PBE predicts that Ge substituting for Si in fluorite-type CoSi2 (Fm-3m) (25% Ge) has a density of electronic states g(E) within roughly 0.4 eV on either side of the Fermi level of 0.407 states/eV per atom.

r2SCAN predicts that tetragonal Sr$_2$TiNbO$_6$ (strontium titanium niobium oxide) (I4/m, #87) has a density of electronic states g(E) within roughly 0.4 eV on either side of the Fermi level of 0.221 states/eV per atom.

PBEsol predicts that Fe2As (P4/nmm) has a density of electronic states g(E) within roughly 0.4 eV on either side of the Fermi level of 0.999 states/eV per atom, a near-E$_F$ spin polarization of -54.21 % and a highest spin magnetic moment among all atomic sites of 2.170 μ_B. Experiment gives Fe2As (P4/nmm) an ordered moment of 1.28 μB (for Fe, neutron diffraction).

r2SCAN gives Ta2Nb4C3 (Cm) a density of electronic states g(E) within roughly 0.4 eV on either side of the Fermi level of 0.343 states/eV per atom.

PBEsol predicts that a neutral N vacancy in ZrNbCN (P4/mmm) (32-atom cell) has a density of electronic states g(E) within roughly 0.4 eV on either side of the Fermi level of 0.371 states/eV per atom.

PW91 gives AgAu (P4/mmm) a density of electronic states g(E) within roughly 0.4 eV on either side of the Fermi level of 0.260 states/eV per atom.

LDA (VWN) gives DyVO4 (I41/amd) a density of electronic states g(E) within roughly 0.4 eV on either side of the Fermi level of 1.385 states/eV per atom, a near-E$_F$ spin polarization of -100 % and a highest spin magnetic moment among all atomic sites of 4.887 μ_B. In the lab, it shows an ordered moment of 9 μB (for Dy, 1.85 K).

vdW-DF-cx gives rock-salt HfN a density of electronic states g(E) within roughly 0.4 eV on either side of the Fermi level of 0.293 states/eV per atom.